Computed values

La<sub>2</sub>AlRuO<sub>6</sub> (No. 123) (at p = 1.5 GPa) was studied in DFT-LDA, where its volume per atom equals 11 Å³/atom. Within PET-OMAD-S (machine-learned potential), SiO<sub>2</sub> (No. 33) is found to have a volume per atom of 15 Å³/atom. In the lab, SiO2 (P3221) shows a volume of 12.57 Å³/atom (diffraction). Within GGA-PBE, LaNi<sub>3</sub>In<sub>6</sub> (No. 59) is found to have a volume per atom of 21 Å³/atom. When LaNi3In6 (Pmmn) is measured, the volume is 20.12 Å³/atom (diffraction). Within SevenNet-0+D3(BJ) (machine-learned potential), GeTiO4 (P63mc) is found to have a volume per atom of 23 Å³/atom. TiTaCoAl (No. 47) was studied in PW91, where its volume per atom equals 15 Å³/atom. Within GGA-PBEsol, AuTlSe2 (I-4m2) (-0.5% biaxial strain in the (001) plane) is found to have a volume per atom of 24 Å³/atom. Mg<sub>2</sub>LaTe<sub>3</sub>F (No. 187) was studied in GGA-PBEsol, where its volume per atom equals 25 Å³/atom. ordered Ba<sub>0.5</sub>Sr<sub>0.5</sub>F<sub>2</sub> (No. 129) (biaxial ε<sub>∥</sub> = +1%, (001) plane) was studied in SevenNet-0 (machine-learned potential), where its volume per atom equals 19 Å³/atom.